{"formula": "MoSc3", "sg": "Immm, orthorhombic", "xc": "r2SCAN+SOC", "density of states N(E) averaged over approximately E_F ± 0.2 eV [states/eV per atom]": 1.059, "average v_F [10⁵ m/s]": 2.289}
{"formula": "ordered AlP0.25As0.75", "sg": "R3m, rhombohedral", "xc": "DFT-r2SCAN", "unit cell dimension a [angstrom]": 3.977, "unit cell dimension c [angstrom]": 38.97, "calculated density [g/cm³]": 3.393, "⟨d_NN⟩ [angstrom]": 2.422, "shortest bond length from P to its first coordination sphere [angstrom]": 2.373, "longest P–neighbour distance in the first coordination sphere [angstrom]": 2.413}
{"formula": "Na2TeF6", "sg": "P-31m, trigonal", "xc": "TASK", "remark": "doubtful", "orientationally averaged effective hole mass (harmonic average) [m0]": 3.378}
{"formula": "PbSi4C", "sg": "Imm2, orthorhombic", "case": "-3.6% uniaxial strain along [010]", "xc": "HISS", "average volume per atom [A^3/atom]": 18}
{"formula": "CdPd7", "sg": "Fm-3m, cubic", "xc": "DFT-PBEsol", "density of states N(E) averaged over approximately E_F ± 0.2 eV [states/eV per atom]": 1.447}
{"formula": "Ca3In2Sn", "sg": "Cmmm", "xc": "DFT-r2SCAN", "formation energy [eV per atom]": -0.6}
{"formula": "GeSb2STe3", "sg": "R3m", "xc": "HISS+SOC", "remark": "doubtful: the gap is so narrow that the bands may be crossed or inverted", "theoretical bandgap [eV]": 0.1}
{"formula": "ZnPb3SeTe3", "sg": "Pm, monoclinic", "xc": "DFT-r2SCAN", "min. optical phonon freq. at Γ (imag. as negative) [cm⁻¹]": 26.88}
{"formula": "AgPt3", "sg": "C2/m, monoclinic", "xc": "vdW-DF2", "density of states N(E) averaged over approximately E_F ± 0.4 eV [states/eV per atom]": 1.291}
{"formula": "ordered Sn0.25Si0.75", "sg": "Pmmn, orthorhombic", "case": "-3% uniaxial strain along [010]", "xc": "DFT-PBEsol", "theoretical bandgap [eV]": 0.2}
{"formula": "Mo4WTa", "sg": "Cmmm, orthorhombic", "xc": "r2SCAN+SOC", "formation energy [eV per atom]": -0.1}
{"formula": "LaRu2Al2", "sg": "I4/mmm", "case": "on the lattice of LaRu2Ga2", "xc": "DFT-r2SCAN", "bulk resistivity × MFP, c direction [10⁻¹⁶ Ω m²]": 9.841}
{"formula": "SnB2TiO6", "sg": "R-3, rhombohedral", "xc": "DFT-r2SCAN", "remark": "doubtful", "effective mass of electrons [m0]": 2.14}
{"formula": "SnHf2", "sg": "Cmmm, orthorhombic", "case": "+1% biaxial strain in the (100) plane", "xc": "DFT-r2SCAN", "longest Hf–neighbour distance in the first coordination sphere [angstrom]": 3.309, "strain perpendicular to the (100) plane [%]": -1.116}
{"formula": "chalcopyrite silver aluminum telluride", "case": "+0.8% uniaxial strain along [110]", "xc": "DFT-r2SCAN", "low-frequency dielectric constant": 10}
{"formula": "Mg2AsH", "sg": "R-3m, rhombohedral", "xc": "DFT-r2SCAN", "calculated density [g/cm³]": 2.376, "⟨d_NN⟩ [angstrom]": 2.007, "unit cell dimension a [angstrom]": 4.127, "unit cell dimension c [angstrom]": 17.70, "As-site bond length averaged over the 6 nearest neighbours [angstrom]": 2.649}
{"formula": "SnHfCa2O6", "sg": "C2/m, monoclinic", "xc": "MACE-MPA-0 (machine-learned potential)", "Hill shear modulus [GPa]": 82.74, "polycrystalline Young's modulus (Hill) [GPa]": 210.3, "isotropic Poisson ratio (VRH)": 0.271, "speed of sound (longitudinal, polycrystalline) [km/s]": 6.604, "shear sound speed (polycrystalline) [km/s]": 3.704, "elastic Debye temperature θ_D [K]": 521.5}
{"formula": "GaAlSrPo4", "sg": "I222, orthorhombic", "xc": "DFT-r2SCAN", "formation energy [eV per atom]": -0.7}
{"formula": "TiSc2O5", "sg": "Cmc2_1, orthorhombic", "xc": "DFT-r2SCAN", "formation energy [eV per atom]": -3.6}
{"formula": "frankdicksonite (barium fluoride)", "case": "+0.8% biaxial strain in the (110) plane", "xc": "LMBJ", "theoretical bandgap [eV]": 9.9, "measured": "unstrained BaF2 (Fm-3m): band gap 10.5 eV"}
{"formula": "Mg2BaPAs", "sg": "P3m1, trigonal", "xc": "PET-MAD-S 1.6 (machine-learned potential)", "formation energy [eV per atom]": -1.2}
{"formula": "PdBaGe3", "sg": "I4mm, tetragonal", "xc": "DFT-HSE06", "density of states N(E) averaged over approximately E_F ± 0.2 eV [states/eV per atom]": 0.320}
{"formula": "Co2TaSi3", "sg": "P-4m2", "xc": "DFT-PBEsol", "C33 [GPa]": 319.7, "C44 [GPa]": 83.45, "isotropic Poisson ratio (VRH)": 0.313, "speed of sound (longitudinal, polycrystalline) [km/s]": 6.338, "shear sound speed (polycrystalline) [km/s]": 3.305, "elastic Debye temperature θ_D [K]": 459.7}
{"formula": "NbHfGe2", "sg": "Imm2, orthorhombic", "case": "on the lattice of HfMoGe2", "xc": "DFT-HSE06", "density of states N(E) averaged over approximately E_F ± 0.2 eV [states/eV per atom]": 0.659, "average v_F [10⁵ m/s]": 2.677}
{"formula": "LaAgZnGa2", "sg": "I-4m2", "xc": "HSEsol", "theoretical bandgap [eV]": 0.0}
{"formula": "Al4NbLu", "sg": "F-43m, cubic", "xc": "MACE-MPA-0 (machine-learned potential)", "K_0 [GPa]": 133}
{"formula": "Ti2PtPdGa2", "sg": "P-6m2", "case": "at 16 GPa", "xc": "DFT-HSE06", "theoretical bandgap [eV]": 0.0}
{"formula": "GaMnIr2", "sg": "P4/mmm, tetragonal", "case": "on the lattice of Ir2ZnGa", "xc": "mBEEF", "magnetization M [μB per atom]": 1.1}
{"formula": "LuLa3S6", "sg": "P3m1, trigonal", "xc": "DFT-PBEsol", "elastic Debye temperature θ_D [K]": 217.8}
{"formula": "chalcopyrite cadmium tin arsenide", "case": "-1% biaxial strain in the (100) plane", "xc": "PET-OMat-S (machine-learned potential)", "remark": "without LO-TO splitting", "highest-frequency Γ mode without LO–TO splitting [cm⁻¹]": 213}
{"formula": "GaNi2Pd", "sg": "P4/mmm, tetragonal", "case": "-0.8% biaxial strain in the (110) plane", "xc": "MS-PBEl", "magnetization M [μB per atom]": 0.2}
{"formula": "CuAl3", "sg": "Pm-3n", "xc": "PET-OMAD-S (machine-learned potential)", "remark": "without LO-TO splitting", "highest-frequency Γ mode without LO–TO splitting [cm⁻¹]": 513}